Calculated properties

triclinic Ga5AlP5As [No. 1] was studied in vdW-DF3-opt1, where its theoretical maximum gap around the Fermi energy equals 0.573 eV and its theoretical ε(lowest unoccupied) − ε(highest occupied) equals 0.573 eV.
Hf on the Ca site (HfCa) in cubic Ca6Ag16N [No. 229] (1 of 12 replaced) was studied in MS0 (remark: doubtful: it includes the strain energy of another functional's geometry), where its substitution energy equals 0.94 eV.
tetragonal UCuSb2 [No. 129] was studied in DFT-LDA, where its density of states N(E) averaged over approximately EF ± 0.2 eV equals 2.206 states/eV per atom, its spin polarization around the Fermi energy equals 84.80 % and its maximum spin magnetic moment on a single atom equals 2.064 μ_B.
Within optB88-vdW, the (10-10) surface of Pb4Cd2Se5Te [P-3m1] (7.4 Å film) is found to have an electron affinity of 4.15 eV.
Within r2SCAN+rVV10, the (110) surface of Sr4Mg3Zn2 [C2/m] (4.3 Å film) is found to have a work function Φ of 2.55 eV.
Within HSE, B on the Ge site (BGe) in perovskite zinc metagermanate [No. 62] (x_B = 12.5%) is found to have a theoretical maximum gap around the Fermi energy of 2.978 eV, a theoretical ε(lowest unoccupied) − ε(highest occupied) of 2.978 eV, a net spin magnetic moment per cell of 1 μ_B and a maximum spin magnetic moment on a single atom of 0.446 μ_B.
Within r²SCAN, Co on the Mn site (CoMn) (site 2 of 2) in alpha-manganese molybdate (1 of 4 replaced) (remark: not the ground state) is found to have a substitution energy of 1.98 eV.
cubic trichromium silicide (Cr3Si) [No. 223] was studied in GGA-PBEsol, where its density of states N(E) averaged over approximately EF ± 0.4 eV equals 0.682 states/eV per atom.
Within PET-OMat-S (machine-learned potential), tetragonal Y3Co2Zn [No. 123] is found to have a formation energy of -0.21 eV/atom.
Within HSE, rhombohedral Ga2PAs [No. 146] is found to have a theoretical maximum gap around the Fermi energy of 0.504 eV and a theoretical ε(lowest unoccupied) − ε(highest occupied) of 0.504 eV. In the lab, Ga2PAs (alloy, F-43m) shows a band gap of 2.0 eV (300 K).
Within optB86b-vdW, tetragonal TaNi [No. 129] is found to have a density of states N(E) averaged over approximately EF ± 0.2 eV of 0.552 states/eV per atom and an average electron speed at the Fermi level of 4.303 10⁵ m/s.
monoclinic LiH4AsCO3 [No. 14] was studied in GGA-PBEsol (remark: doubtful: it includes the strain energy of another functional's geometry), where its formation energy equals -0.91 eV/atom.